Relaxed structures from a DFT study of interstitial Pt in BeO (P63mc)

They can include metastable forms and reference structures, such as a clean host or a free molecule. Learned potentials proposed many of the starting structures, and made any amorphous part.

A periodic cell (Be112O112Pt, charge -2), relaxed in r2SCAN with forces of up to 0.17 eV/Å left:
225
Lattice="-1.3454 11.6517 -4.3705 -9.4179 6.991 4.3705 9.4179 -2.3303 8.741" pbc="T T T"
O -1.347 8.538 -2.741
O -2.696 10.89 -2.741
O -0.002 10.877 -2.733
O -4.005 13.207 -2.716
Be -1.371 10.088 -2.232
Be -2.676 12.433 -2.181
O -0.014 7.757 -0.558
O -1.419 10.067 -0.632
O 1.31 10.092 -0.558
O 0.006 3.108 -0.533
O -1.34 5.44 -0.527
O -2.689 7.776 -0.538
O -4.053 10.101 -0.54
O -5.367 12.422 -0.513
O -2.683 12.423 -0.536
O -6.725 14.766 -0.518
Be -0.128 10.891 -0.111
Be 0.021 1.557 -0.002
Be -1.329 3.887 0.001
Be -2.672 6.242 0.007
Be 0.005 6.211 -0.003
Be -1.349 8.548 -0.009
Be 1.345 8.495 -0.039
Be -4.033 8.555 0.003
Be -5.388 10.879 0.017
Be -2.714 10.871 -0.006
Be -6.758 13.182 -0.01
Be -4.03 13.193 0.012
Be -1.332 13.204 0.028
Be -8.068 15.528 0.004
Be -5.375 15.516 -0.015
O 3.01 10.376 1.213
Be 1.463 10.295 1.443
O -0.299 10.805 1.414
O 0.012 1.556 1.641
O -1.331 3.876 1.649
O 1.343 3.878 1.634
O -0.002 6.189 1.64
O 2.697 6.177 1.641
O -1.375 8.505 1.642
O 1.333 8.468 1.581
O -2.777 10.87 1.639
O -1.357 13.223 1.647
O -5.37 15.51 1.609
O -3.993 3.914 1.697
O -5.373 6.217 1.663
O -2.684 6.213 1.658
O 4.129 8.393 1.671
O -6.72 8.541 1.668
O -4.045 8.541 1.653
O -8.079 10.861 1.678
O -5.406 10.874 1.663
O -9.43 13.206 1.67
O -6.714 13.209 1.672
O -4.038 13.201 1.655
O -8.07 15.534 1.651
Be 4.132 9.994 2.122
Be -1.422 10.076 2.149
Be 1.355 0.79 2.172
Be -2.67 3.102 2.195
Be 0.011 3.104 2.187
Be 2.694 3.119 2.164
Be -4.022 5.447 2.204
Be -1.337 5.425 2.18
Be 1.348 5.43 2.179
Be 4.048 5.423 2.18
Be 2.705 7.744 2.18
Be -5.378 7.767 2.19
Be -2.694 7.762 2.189
Be 0.002 7.759 2.181
Be -6.742 10.101 2.191
Be -4.071 10.1 2.188
O 1.55 11.584 2.241
Be 0.173 12.323 2.177
Be -8.071 12.429 2.164
Be -5.382 12.431 2.188
Be -2.671 12.428 2.179
Be -9.424 14.749 2.172
Be -4.03 14.747 2.184
Be -6.711 14.753 2.173
Be -8.081 17.084 2.168
Pt 1.379 10.05 3.658
O 1.349 0.803 3.796
O 4.048 0.772 3.808
O -2.682 3.087 3.835
O 0.007 3.104 3.833
O 5.383 3.091 3.846
O 2.7 3.152 3.776
O -6.723 5.441 3.843
O -4.033 5.441 3.844
O -1.358 5.392 3.825
O 1.349 5.42 3.832
O 4.071 5.412 3.83
O -0.06 7.646 3.838
O 2.747 7.65 3.842
O -8.058 7.768 3.838
O -5.379 7.764 3.837
O -2.7 7.765 3.832
O 5.411 7.751 3.849
O -6.734 10.097 3.841
O -4.077 10.092 3.838
O -1.458 10.104 3.828
O 4.152 10.11 3.811
O -8.069 12.432 3.83
O -5.382 12.426 3.839
O -2.708 12.431 3.842
O -4.022 14.744 3.832
O -6.708 14.76 3.819
O -0.07 12.54 3.885
Be 4.196 -0.833 4.174
Be 5.369 1.533 4.389
Be 2.699 1.61 4.359
Be -1.346 3.858 4.375
Be 1.35 3.886 4.369
Be 4.048 3.881 4.373
Be -8.066 6.215 4.368
Be -5.38 6.213 4.367
Be -2.673 6.217 4.35
Be -0.027 6.151 4.374
Be 2.729 6.155 4.377
Be 5.397 6.21 4.376
Be -6.719 8.546 4.366
Be -4.032 8.543 4.367
Be 4.026 8.548 4.367
Be 6.733 8.545 4.363
Be -1.327 8.551 4.372
Be -8.074 10.882 4.362
Be -5.394 10.876 4.369
Be -2.748 10.875 4.373
Be -6.721 13.203 4.367
Be -4.035 13.203 4.372
Be -1.377 13.259 4.375
Be -5.365 15.548 4.38
Be 1.335 8.248 4.535
Be -0.228 11.022 4.461
Be 2.942 11.073 4.458
O 2.678 1.912 5.906
Be 1.348 10.042 5.86
O 5.363 1.553 6.04
O -1.354 3.88 6.019
O 6.734 3.888 6.027
O 1.308 3.97 6.022
O 4.079 3.958 6.03
O -5.376 6.207 6.009
O -2.656 6.229 5.973
O -0.018 6.206 6.032
O 2.714 6.202 6.04
O 5.4 6.235 6.026
O -6.717 8.546 6.004
O -4.032 8.539 6.014
O -1.339 8.547 6.034
O 4.033 8.552 6.029
O -5.377 10.865 6.01
O -2.708 10.86 6.035
O -4.011 13.16 6.026
O -1.359 13.22 6.046
O -2.666 15.528 6.026
O 1.346 8.396 6.146
O -0.084 10.919 6.079
O 2.789 10.931 6.072
O 1.343 13.218 6.059
Be -3.977 5.412 6.457
Be -5.376 7.77 6.545
Be -2.683 7.768 6.549
Be 5.381 7.785 6.549
Be 6.708 0.758 6.563
Be 0.011 3.099 6.552
Be 5.391 3.13 6.562
Be 8.076 3.106 6.561
Be 2.67 3.27 6.555
Be -1.338 5.425 6.552
Be 6.732 5.442 6.555
Be 1.332 5.475 6.568
Be 4.063 5.467 6.57
Be -0.021 7.748 6.618
Be 2.71 7.749 6.616
Be -4.04 10.088 6.564
Be -1.351 10.09 6.594
Be 4.053 10.1 6.588
Be -2.681 12.407 6.563
Be -0.001 12.434 6.592
Be 2.7 12.443 6.59
Be -3.988 14.697 6.572
Be -1.337 14.757 6.562
Be 3.905 1.028 6.658
O -3.889 5.391 8.017
O 8.119 -1.554 8.203
O 6.754 0.79 8.221
O -0.007 3.145 8.211
O 2.691 3.169 8.223
O 5.416 3.167 8.216
O -1.314 5.437 8.202
O 1.353 5.464 8.223
O 4.046 5.457 8.223
O -2.692 7.763 8.206
O 2.706 7.761 8.249
O -1.355 10.086 8.233
O -2.682 12.414 8.215
O 0.004 12.436 8.229
O -1.333 14.76 8.212
O 4.133 0.975 8.325
O -0.022 7.759 8.251
O 1.348 10.094 8.331
Be 6.791 -0.776 8.738
Be -1.344 3.89 8.739
Be 1.344 3.907 8.747
Be -2.657 6.203 8.712
Be 1.342 8.58 8.735
Be 0.035 10.85 8.73
Be -1.339 13.195 8.735
Be 2.679 1.582 8.779
Be 5.45 1.647 8.792
Be 4.045 3.904 8.75
Be 0.009 6.219 8.759
Be 2.698 6.224 8.761
Be -1.354 8.541 8.764
Be -2.686 10.863 8.75
O 1.353 3.889 10.404
O -2.62 6.202 10.371
O 0.023 6.21 10.404
O -1.355 8.543 10.409
Be 2.696 3.11 10.935
Be -1.315 5.432 10.922
Be 1.357 5.438 10.932
Be 0 7.768 10.928

A periodic cell (Be52O52Pt, charge +1, net moment 1 μB), relaxed in r2SCAN with forces of up to 0.25 eV/Å left:
105
Lattice="6.7271 6.991 0 -2.6908 9.3213 0 4.0363 2.3303 8.741" pbc="T T T"
Be 2.658 6.183 0.008
Be 4.058 8.559 0.04
Be 2.716 10.878 0
Be 1.184 8.491 0.241
O 1.338 3.877 1.63
O 4.03 3.872 1.62
O -0.017 6.219 1.633
O 2.684 6.205 1.641
O 5.358 6.203 1.615
O -1.37 8.533 1.633
O 6.721 8.536 1.637
O 0.005 10.858 1.6
O 2.676 10.86 1.625
O 5.371 10.877 1.632
O 4.021 13.2 1.631
O 4.035 8.555 1.652
O 1.29 8.55 1.753
Be 2.693 3.095 2.14
Be 1.335 5.448 2.146
Be -1.347 10.083 2.148
Be 4.021 5.423 2.167
Be -0.054 7.75 2.224
Be 5.36 7.749 2.153
Be 2.692 7.762 2.195
Be 1.335 10.116 2.208
Be 4.03 10.1 2.179
Be 6.717 10.095 2.155
Be 2.681 12.421 2.159
Be 5.367 12.43 2.161
Be 4.007 14.757 2.16
O 2.71 3.088 3.774
O 4.012 5.417 3.813
O 1.345 5.489 3.764
O 5.328 7.733 3.774
O 8.081 7.74 3.782
O -0.016 7.761 3.836
O 2.689 7.787 3.822
O 1.341 10.103 3.826
O 4.023 10.107 3.818
O 6.694 10.109 3.807
O 2.689 12.418 3.8
O 5.371 12.448 3.81
O 4.013 14.767 3.806
Be 4.049 3.87 4.343
Be 1.456 3.977 4.258
Be 6.686 8.4 4.266
Be 4.029 8.556 4.347
Be -0.005 10.863 4.336
Be 5.345 10.9 4.326
Be 4.005 13.224 4.307
Be 6.733 13.208 4.322
Be 2.701 6.25 4.351
Be 5.341 6.187 4.353
Be 1.339 8.549 4.355
Be 2.676 10.875 4.356
Be 5.373 15.51 4.352
O 6.631 8.005 5.892
O 8.537 11.252 5.874
O 4.129 3.854 5.997
O 5.307 6.13 6.003
O 2.754 6.348 6.004
O 1.347 8.544 6.01
O 4.048 8.588 6.01
O 2.65 10.867 6.01
O 5.158 11.055 5.994
O 6.745 13.196 5.988
O 3.985 13.267 5.965
O 5.419 15.427 6.004
O 6.751 17.818 5.985
Pt 7.333 9.773 6.137
Be 5.296 12.624 6.382
Be 4.016 5.41 6.534
Be 2.709 7.827 6.545
Be 1.341 10.078 6.544
Be 3.957 10.107 6.54
Be 2.711 12.415 6.533
Be 8.174 12.586 6.538
Be 6.756 14.741 6.54
Be 3.99 14.774 6.524
Be 2.841 3.145 6.555
Be 8.086 7.591 6.553
Be 5.281 7.658 6.553
Be 6.094 11.02 7.248
O 5.431 12.336 8.127
O 4.019 5.42 8.194
O 6.72 5.413 8.179
O 8.047 7.743 8.184
O 2.681 7.774 8.199
O 5.354 7.751 8.198
O 4.012 10.096 8.221
O 9.415 10.097 8.196
O 2.695 12.413 8.189
O 8.071 12.429 8.184
O 6.721 14.735 8.191
O 8.052 17.078 8.191
O 6.615 10.148 8.44
Be 4.037 3.881 8.74
Be 5.366 6.194 8.728
Be 4.011 8.526 8.74
Be 9.396 8.529 8.717
Be 2.646 10.865 8.736
Be 4.005 13.2 8.712
Be 9.425 13.211 8.733
Be 5.371 15.512 8.73
Be 8.061 15.53 8.733

A periodic cell (Be52O52Pt, charge +3, net moment 1 μB), relaxed in r2SCAN with forces of up to 0.47 eV/Å left:
105
Lattice="6.7271 6.991 0 -2.6908 9.3213 0 4.0363 2.3303 8.741" pbc="T T T"
Be 1.425 3.924 0.003
Be 5.278 6.093 0.009
Be -1.257 8.444 0.011
Be 0.19 10.881 0.022
Be 2.742 10.896 0.003
Be 5.364 9.318 1.116
O 0.015 6.185 1.639
O 2.712 6.219 1.644
O -1.333 8.531 1.639
O 1.357 8.538 1.647
O 4.094 8.577 1.63
O 5.407 10.784 1.623
O 4.058 13.184 1.639
O 1.386 3.876 1.658
O 4.046 3.86 1.667
O 5.373 6.167 1.651
O 6.66 8.518 1.728
O 0.013 10.861 1.659
O 2.698 10.88 1.662
Be 2.712 3.077 2.178
Be 1.369 5.45 2.187
Be 4.021 5.408 2.172
Be 0.019 7.745 2.191
Be 2.643 7.734 2.203
Be -1.267 10.036 2.223
Be 1.347 10.079 2.2
Be 2.713 12.43 2.169
Be 5.406 12.472 2.192
Be 4.062 14.728 2.185
Be 5.352 7.579 2.324
Be 3.915 10.163 2.315
Be 6.866 10.195 2.307
O 1.365 5.427 3.821
O 4.047 5.402 3.849
O 0.012 7.75 3.823
O 8.08 7.747 3.825
O 2.709 7.756 3.819
O 1.355 10.082 3.829
O 2.703 12.414 3.845
O 5.403 12.401 3.804
O 4.052 14.738 3.814
O 2.706 3.09 3.853
O 5.382 7.726 3.866
O 4.038 10.086 3.858
O 6.745 10.085 3.853
Be 4.051 3.854 4.1
Be 4.077 13.199 4.349
Be 1.356 3.897 4.373
Be 2.693 6.206 4.36
Be 5.415 6.164 4.393
Be 1.346 8.53 4.365
Be 4.038 8.52 4.395
Be 6.745 8.514 4.389
Be 0.008 10.833 4.364
Be 2.678 10.85 4.389
Be 5.385 10.875 4.389
Be 6.748 13.197 4.361
Be 5.397 15.505 4.37
O 2.703 6.209 6.004
O 5.411 6.181 6.008
O 1.352 8.543 6.006
O 4.054 8.517 6.013
O 6.735 8.524 6.012
O 9.402 8.499 5.995
O 2.705 10.836 6.006
O 5.373 10.869 6.008
O 8.041 10.877 5.992
O 4.101 13.197 5.973
O 6.765 13.198 6.01
O 5.394 15.505 6.008
O 4.046 3.798 6.382
Be 4.058 5.528 6.521
Be 8.057 7.71 6.542
Be 2.691 7.797 6.517
Be 9.255 9.993 6.469
Be 1.344 10.087 6.535
Be 4.055 10.056 6.548
Be 6.675 10.07 6.52
Be 2.894 12.332 6.49
Be 5.445 12.421 6.548
Be 8.089 12.425 6.507
Be 4.07 14.731 6.545
Be 6.744 14.751 6.54
Be 5.4 7.75 6.55
O 8.964 9.923 8.134
O 3.153 12.275 8.132
O 6.748 5.401 8.209
O 4.057 5.726 8.155
O 8.024 7.684 8.2
O 2.671 7.849 8.178
O 5.404 7.763 8.2
O 4.061 10.037 8.195
O 6.602 10.062 8.174
O 5.522 12.421 8.208
O 8.145 12.408 8.23
O 6.754 14.757 8.209
O 8.057 17.148 8.203
Pt 4.032 3.628 8.404
Be 7.821 10.847 8.634
Be 9.411 13.374 8.605
Be 4.072 8.531 8.728
Be 6.709 8.52 8.724
Be 5.345 10.867 8.732
Be 5.388 15.494 8.729
Be 8.063 15.569 8.727

A periodic cell (Be52O52Pt), relaxed in r2SCAN with forces of up to 0.28 eV/Å left:
105
Lattice="6.7271 6.991 0 -2.6908 9.3213 0 4.0363 2.3303 8.741" pbc="T T T"
Be -1.351 8.53 0.012
Be 1.308 8.53 0.011
Be 0.025 10.841 0.023
Be 2.686 10.879 0.016
Be 5.383 10.861 0.019
Be 1.326 13.149 0.013
Be 4.042 13.162 0.029
Be 4.945 7.498 1.209
O 3.799 8.56 1.446
O 0.323 1.716 1.512
O 5.281 5.975 1.451
O 2.686 6.209 1.623
O 1.398 3.936 1.65
O -0.005 6.199 1.651
O -1.374 8.537 1.655
O 1.284 8.531 1.653
O 0.081 10.845 1.665
O 2.726 10.858 1.661
O 5.4 10.852 1.661
O 1.337 13.136 1.653
O 4.04 13.188 1.668
Be 2.702 3.077 2.189
Be 3.984 5.343 2.176
Be 1.354 5.453 2.181
Be -0.038 7.744 2.184
Be 2.6 7.753 2.172
Be 4.072 10.038 2.196
Be -1.247 10.081 2.2
Be 1.39 10.081 2.198
Be 6.798 10.167 2.187
Be 2.704 12.4 2.197
Be 5.381 12.416 2.189
Be 3.994 14.771 2.198
Pt 5.85 8.021 2.948
O 4.006 5.34 3.82
O 1.38 5.481 3.843
O -0.032 7.748 3.833
O 2.607 7.779 3.81
O 5.391 12.411 3.836
O 2.72 3.086 3.861
O 1.409 10.086 3.854
O 4.046 10.083 3.86
O 6.86 10.248 3.897
O 2.706 12.409 3.851
O 4.019 14.721 3.86
O 5.583 17.085 3.905
Be 4.044 3.837 4.383
Be 1.44 3.975 4.401
Be 2.724 6.242 4.364
Be 1.298 8.526 4.366
Be 0.127 10.871 4.409
Be 2.728 10.871 4.382
Be 5.407 10.865 4.381
Be 4.058 13.173 4.38
Be 6.73 13.198 4.363
Be 5.373 15.516 4.385
Be 5.317 6.026 4.504
O 4.95 7.507 4.55
Be 3.853 8.566 4.505
Be 7.114 8.75 4.466
O 2.714 6.225 6.019
O 1.306 8.523 6.019
O 6.781 8.559 5.997
O 2.685 10.883 6.025
O 5.378 10.858 6.023
O 4.061 13.153 6.029
O 6.729 13.19 6.013
O 5.367 15.496 6.026
O 4.018 3.842 6.06
O 9.438 8.536 6.075
O 8.107 10.883 6.07
O 5.402 6.027 6.152
O 3.894 8.63 6.158
Be 5.323 7.721 6.279
Be 8.059 7.714 6.538
Be 1.376 10.065 6.541
Be 6.705 10.09 6.536
Be 8.088 12.461 6.532
Be 2.694 3.084 6.569
Be 4.024 5.402 6.597
Be 2.649 7.766 6.61
Be 4.012 10.124 6.608
Be 2.705 12.409 6.554
Be 5.397 12.401 6.558
Be 4.053 14.683 6.609
Be 6.712 14.739 6.558
O 8.021 7.697 8.148
O 6.666 10.067 8.144
O 4.012 5.431 8.211
O 6.734 5.384 8.245
O 2.669 7.737 8.244
O 5.362 7.748 8.172
O 4.019 10.104 8.242
O 2.713 12.399 8.187
O 5.4 12.406 8.212
O 8.062 12.463 8.165
O 6.72 14.745 8.215
O 8.106 17.029 8.172
O 9.385 10.055 8.35
Be 9.412 8.311 8.599
Be 7.891 10.965 8.595
Be 4.131 3.916 8.709
Be 5.389 6.227 8.717
Be 4.041 8.52 8.718
Be 6.674 8.502 8.684

A periodic cell (Be52O52Pt, charge +4), relaxed in HSE06:
105
Lattice="6.7271 6.991 0 -2.6908 9.3213 0 4.0363 2.3303 8.741" pbc="T T T"
Be 1.366 3.901 0.02
Be 0.003 6.213 0.01
Be 2.679 6.232 0.018
Be 1.37 8.558 0.022
Be 2.703 10.876 0.031
Be 5.382 10.881 0.013
Be 1.351 13.191 0.028
Be 4.002 8.588 0.053
Be 0.058 10.897 0.076
Be 4.047 13.152 0.06
Pt 6.736 6.999 0.659
O 0.001 6.233 1.646
O 1.35 3.878 1.663
O 4.051 3.892 1.701
O 2.707 6.22 1.654
O 4.059 8.544 1.683
O 1.341 8.551 1.666
O 0.001 10.873 1.728
O 2.7 10.884 1.712
O 5.401 10.871 1.653
O 4.034 13.215 1.712
O 5.439 6.248 1.917
O 6.738 8.467 1.926
O -1.41 8.589 1.925
Be 2.686 3.122 2.202
Be 1.349 5.449 2.183
Be 4.002 5.442 2.196
Be 0.046 7.74 2.204
Be 2.688 7.768 2.195
Be 1.358 10.086 2.206
Be 4.065 10.104 2.199
Be 6.738 10.148 2.197
Be 2.695 12.426 2.164
Be 5.417 12.421 2.196
Be 5.28 7.828 2.435
Be 4.036 14.65 2.434
Be -1.242 10.155 2.455
O 1.352 5.447 3.83
O 0.002 7.761 3.849
O 2.691 7.777 3.836
O 6.739 10.1 3.838
O 5.411 12.424 3.837
O 2.699 3.112 3.898
O 4.04 5.458 3.861
O 1.349 10.097 3.902
O 4.059 10.091 3.858
O 5.361 7.786 3.978
O 8.108 7.785 4.015
O 2.696 12.424 4.045
O 4.048 14.733 3.978
Be 3.996 3.948 4.281
Be 2.724 10.804 4.267
Be 1.315 3.92 4.351
Be 2.669 6.239 4.36
Be 5.393 6.227 4.436
Be 1.343 8.498 4.359
Be 4.01 8.534 4.421
Be 6.711 8.58 4.435
Be 0.016 10.887 4.387
Be 5.417 10.882 4.366
Be 4.162 13.218 4.412
Be 6.748 13.202 4.388
Be 5.411 15.509 4.443
Be 2.742 12.448 5.853
O 2.666 6.252 6.01
O 1.333 8.519 6.018
O 4.026 8.518 6.044
O 5.43 10.885 6.011
O 8.063 10.906 6.01
O 4.081 13.191 6.04
O 6.733 13.206 6.047
O 4.045 3.93 6.1
O 5.414 6.233 6.056
O 9.413 8.546 6.134
O 6.698 8.575 6.058
O 2.728 10.851 6.104
O 5.38 15.492 6.066
Be 2.635 3.171 6.341
Be 1.362 10.017 6.342
Be 4.028 5.665 6.498
Be 7.889 7.66 6.506
Be 4.235 9.998 6.494
Be 2.673 7.775 6.586
Be 5.38 7.775 6.598
Be 6.746 10.121 6.587
Be 5.418 12.423 6.595
Be 8.064 12.459 6.576
Be 4.041 14.728 6.605
Be 6.723 14.729 6.597
Be 4.144 4.033 7.754
Be 9.291 8.473 7.803
Be 2.872 10.891 7.755
O 4.048 5.503 8.136
O 4.108 10.088 8.133
O 9.441 10.11 8.112
O 8.089 17.1 8.119
O 8.023 7.732 8.155
O 2.68 7.785 8.231
O 5.385 7.776 8.232
O 6.76 10.115 8.231
O 2.708 12.436 8.198
O 5.39 12.436 8.249
O 8.083 12.43 8.232
O 6.733 5.417 8.252
O 6.743 14.768 8.254

A periodic cell (Be52O52Pt, charge +3, net moment 1 μB), relaxed in HSE06 with forces of up to 0.17 eV/Å left:
105
Lattice="6.7271 6.991 0 -2.6908 9.3213 0 4.0363 2.3303 8.741" pbc="T T T"
Be 1.363 3.896 0.018
Be 0.008 6.202 0.027
Be 2.68 6.235 0.014
Be 1.361 8.557 0.034
Be 3.986 8.594 0.018
Be 2.694 10.884 0.031
Be 5.369 10.892 0.017
Be 1.355 13.205 0.024
Be 0.056 10.905 0.063
Be 4.038 13.154 0.059
Pt 6.746 6.984 0.634
O 1.356 3.87 1.659
O 4.051 3.895 1.679
O 0.02 6.217 1.657
O 2.724 6.215 1.651
O 1.366 8.544 1.674
O 4.072 8.543 1.666
O 0.008 10.864 1.709
O 2.702 10.879 1.69
O 5.402 10.868 1.653
O 4.05 13.217 1.694
O 5.466 6.241 1.928
O 6.757 8.464 1.923
O -1.302 8.53 2.027
Be 2.699 3.116 2.197
Be 1.363 5.441 2.178
Be 4.034 5.438 2.197
Be 0.061 7.734 2.24
Be 2.71 7.765 2.19
Be 1.37 10.085 2.207
Be 4.059 10.104 2.194
Be 6.741 10.117 2.187
Be 2.703 12.431 2.203
Be 5.416 12.423 2.199
Be 5.306 7.822 2.416
Be -1.23 10.103 2.441
Be 4.096 14.659 2.433
O 1.359 5.447 3.818
O 2.708 7.772 3.834
O 6.734 10.105 3.828
O 5.404 12.425 3.843
O 2.71 3.114 3.889
O 4.045 5.445 3.865
O 0.045 7.741 3.894
O 1.361 10.101 3.905
O 4.051 10.098 3.86
O 2.702 12.425 3.901
O 5.365 7.789 3.972
O 8.113 7.787 4.016
O 4.05 14.719 3.993
Be 1.316 3.921 4.326
Be 4.048 3.919 4.306
Be 2.726 10.861 4.294
Be 2.682 6.229 4.354
Be 5.399 6.22 4.421
Be 1.365 8.501 4.369
Be 4.017 8.541 4.413
Be 6.719 8.58 4.418
Be 0.022 10.89 4.38
Be 5.41 10.885 4.359
Be 4.091 13.182 4.412
Be 6.749 13.194 4.393
Be 5.423 15.497 4.425
O 2.669 6.25 6.008
O 1.345 8.522 6.02
O 4.028 8.524 6.043
O 6.699 8.578 6.048
O 5.413 10.888 6.01
O 8.025 10.927 5.959
O 4.074 13.194 6.045
O 6.726 13.208 6.049
O 4.043 3.936 6.092
O 5.414 6.237 6.052
O 9.405 8.55 6.115
O 2.725 10.86 6.12
O 5.386 15.499 6.06
Be 2.594 3.194 6.324
Be 2.754 12.472 6.349
Be 1.345 10.021 6.357
Be 4.035 5.641 6.487
Be 7.91 7.675 6.489
Be 4.212 10.011 6.494
Be 2.679 7.774 6.584
Be 5.382 7.778 6.592
Be 6.732 10.127 6.571
Be 5.416 12.426 6.59
Be 8.056 12.463 6.563
Be 4.048 14.744 6.593
Be 6.726 14.735 6.59
Be 3.985 4.032 7.819
Be 9.275 8.542 7.815
Be 2.825 10.804 7.822
O 9.301 10.188 7.971
O 4.03 5.511 8.141
O 8.024 7.75 8.145
O 4.103 10.073 8.148
O 2.705 12.455 8.092
O 8.067 17.07 8.093
O 6.733 5.425 8.242
O 2.682 7.787 8.23
O 5.387 7.772 8.229
O 6.729 10.119 8.22
O 5.379 12.434 8.243
O 8.067 12.451 8.22
O 6.735 14.77 8.243

A periodic cell (Be52O52Pt, charge +2), relaxed in HSE06 with forces of up to 0.27 eV/Å left:
105
Lattice="6.7271 6.991 0 -2.6908 9.3213 0 4.0363 2.3303 8.741" pbc="T T T"
Be 1.295 3.853 0.018
Be 0.046 6.211 0.025
Be 1.356 8.517 0.007
Be 4.069 8.452 0.024
Be -0.021 10.841 0.01
Be 5.387 10.841 0.032
Be 4.156 13.178 0.126
Be 2.738 10.729 0.155
Be 1.215 13.111 0.214
O 2.713 6.167 1.612
O 5.378 6.165 1.603
O -1.331 8.531 1.641
O 4.059 8.498 1.647
O 6.718 8.527 1.62
O 0.009 10.864 1.639
O 1.328 3.864 1.658
O 4.006 3.855 1.748
O 0.024 6.199 1.666
O 1.359 8.516 1.65
O 5.378 10.855 1.659
O 4.101 13.199 1.731
O 2.712 10.78 1.757
Be 2.719 7.738 2.14
Be -1.346 10.104 2.132
Be 2.655 3.076 2.227
Be 1.355 5.405 2.161
Be 4.054 5.415 2.191
Be 5.398 7.726 2.159
Be 0.013 7.759 2.153
Be 4.061 10.046 2.228
Be 1.34 10.082 2.184
Be 6.715 10.076 2.181
Be 2.721 12.386 2.205
Be 5.398 12.397 2.201
Be 4.037 14.739 2.164
O 8.071 7.812 3.748
O 1.337 5.441 3.83
O 4.027 5.427 3.832
O 2.723 7.742 3.781
O 5.395 7.748 3.813
O 1.346 10.129 3.809
O 6.718 10.108 3.828
O 2.689 12.419 3.849
O 5.372 12.417 3.845
O 3.988 14.738 3.767
O 2.671 3.107 3.851
O 0.024 7.775 3.853
O 4.055 10.079 3.864
Be 1.424 8.626 4.215
Be 6.678 13.185 4.211
Be 5.308 15.577 4.19
Be 2.715 6.192 4.254
Be 5.366 6.21 4.346
Be 6.718 8.56 4.318
Be -0.006 10.876 4.326
Be 4.013 13.211 4.345
Be 1.332 3.867 4.364
Be 4.029 3.866 4.362
Be 4.077 8.537 4.354
Be 2.709 10.882 4.367
Be 5.383 10.868 4.382
O 4.98 15.743 5.7
Be 1.24 7.147 5.798
O 1.644 8.601 5.87
O 4.006 3.886 6.019
O 5.252 6.22 6.013
O 2.55 6.28 6.017
O 4.135 8.579 6.016
O 6.693 8.623 5.993
O 8.068 10.85 6.025
O 2.711 10.896 6.021
O 5.393 10.928 6.037
O 4.012 13.229 6.012
O 6.746 13.236 6.03
O 6.733 17.836 5.976
Be 8.004 7.859 6.376
Be 2.698 3.06 6.542
Be 6.572 5.448 6.502
Be 5.411 7.774 6.545
Be 1.389 10.1 6.528
Be 4.009 5.403 6.574
Be 2.907 7.891 6.645
Be 4.067 10.134 6.554
Be 6.703 10.112 6.561
Be 2.676 12.426 6.552
Be 5.316 12.435 6.595
Be 8.079 12.259 6.678
Pt 6.198 15.049 6.997
O 8.186 7.517 8.083
O 3.999 5.405 8.193
O 6.647 5.404 8.248
O 5.401 7.736 8.201
O 2.761 7.752 8.225
O 6.747 10.038 8.21
O 9.421 10.008 8.182
O 4.064 10.081 8.206
O 8.093 12.338 8.243
O 2.688 12.398 8.197
O 5.4 12.41 8.229
O 8.122 17.02 8.189
Be 4.027 3.838 8.729
Be 6.682 8.515 8.735
Be 9.478 8.458 8.708
Be 2.715 10.853 8.732
O 6.923 14.596 8.687

A periodic cell (Be52O52Pt, charge +1, net moment 1 μB), relaxed in HSE06 with forces of up to 0.29 eV/Å left:
105
Lattice="6.7271 6.991 0 -2.6908 9.3213 0 4.0363 2.3303 8.741" pbc="T T T"
Be -1.339 8.544 0.009
Be 1.312 8.552 0.024
Be 0.039 10.863 0.011
Be 2.687 10.902 0.017
Be 5.389 10.879 0.018
Be 1.336 13.168 0.026
Be 4.048 13.175 0.031
Be 4.946 7.521 1.155
O 0.364 1.752 1.483
O 5.31 6.048 1.52
O 3.855 8.574 1.51
O 2.7 6.232 1.644
O 4.044 3.849 1.667
O 1.418 3.968 1.651
O 0.001 6.22 1.662
O 1.303 8.549 1.666
O -1.365 8.564 1.66
O 0.107 10.874 1.662
O 2.73 10.88 1.668
O 5.412 10.862 1.666
O 4.049 13.202 1.676
Be 6.833 10.212 2.143
Be 2.72 3.104 2.196
Be 3.99 5.368 2.208
Be 1.36 5.48 2.194
Be -0.025 7.765 2.196
Be 2.608 7.768 2.201
Be -1.198 10.112 2.157
Be 1.4 10.096 2.208
Be 4.056 10.095 2.2
Be 2.708 12.421 2.211
Be 5.392 12.43 2.2
Be 4.028 14.752 2.202
Pt 5.905 8.063 2.883
O 3.997 5.358 3.847
O -0.038 7.766 3.843
O 2.609 7.778 3.835
O 5.384 12.42 3.845
O 2.703 3.093 3.866
O 1.358 5.47 3.851
O 8.189 7.781 3.891
O 1.386 10.094 3.862
O 4.056 10.064 3.858
O 6.814 10.181 3.881
O 2.703 12.416 3.861
O 4.005 14.766 3.858
Be 4.037 3.846 4.394
Be 1.416 3.963 4.399
Be 2.7 6.236 4.383
Be 1.299 8.534 4.383
Be 0.1 10.879 4.407
Be 2.72 10.871 4.387
Be 5.387 10.878 4.394
Be 4.047 13.193 4.384
Be 6.72 13.211 4.377
Be 5.368 15.521 4.401
Be 5.3 6.053 4.535
O 5.013 7.553 4.466
Be 3.859 8.552 4.537
Be 7.112 8.76 4.568
O 2.701 6.23 6.031
O 1.311 8.536 6.032
O 2.691 10.881 6.026
O 5.379 10.869 6.031
O 4.054 13.179 6.027
O 6.725 13.205 6.021
O 5.367 15.518 6.037
O 4.016 3.853 6.066
O 9.43 8.544 6.073
O 6.778 8.569 6.064
O 8.094 10.886 6.067
O 5.388 6.082 6.157
O 3.923 8.609 6.164
Be 5.335 7.742 6.434
Be 1.374 10.076 6.545
Be 2.707 12.417 6.549
Be 8.078 12.469 6.538
Be 2.69 3.095 6.561
Be 4.016 5.417 6.597
Be 8.074 7.724 6.575
Be 2.648 7.772 6.618
Be 4.017 10.125 6.612
Be 6.704 10.117 6.57
Be 5.392 12.42 6.562
Be 4.048 14.707 6.609
Be 6.713 14.752 6.568
O 6.739 5.41 8.245
O 4.021 5.456 8.209
O 8.044 7.721 8.186
O 5.376 7.772 8.184
O 4.03 10.115 8.246
O 6.679 10.096 8.18
O 2.728 12.41 8.18
O 5.406 12.425 8.216
O 8.065 12.48 8.179
O 6.724 14.764 8.224
O 8.111 17.047 8.185
O 2.678 7.753 8.253
O 9.39 10.073 8.359
Be 9.434 8.33 8.625
Be 7.898 10.997 8.621
Be 4.153 3.938 8.682
Be 5.401 6.241 8.722
Be 4.04 8.543 8.738
Be 6.692 8.528 8.717
